DFT results

Q: What does GGA-PBEsol give for KTaO$_{3}$ (Pm-3m) ((001)-plane biaxial strain: +2%, cell clamped out of plane)?
A: The calculated minimum direct band gap is 2.601 eV.
Experiment gives unstrained KTaO3 (Pm-3m) a smallest direct gap of 4.35 eV (single crystal, spectroscopic ellipsometry).

Task: estimate the HSE06@PBE result for KYSe$_{2}$ (R-3m).
Answer: calculated minimum direct band gap 3.729 eV

Q: What does GGA-PBE give for MgC$_{2}$ (I4/mmm)?
A: The calculated minimum direct band gap is 3.506 eV.

Task: estimate the GW (G0W0 from LDA) result for 3C-SiC.
Answer: calculated minimum direct band gap 5.681 eV
Experiment gives it a smallest direct gap of 6.0 eV (3C, 298 K).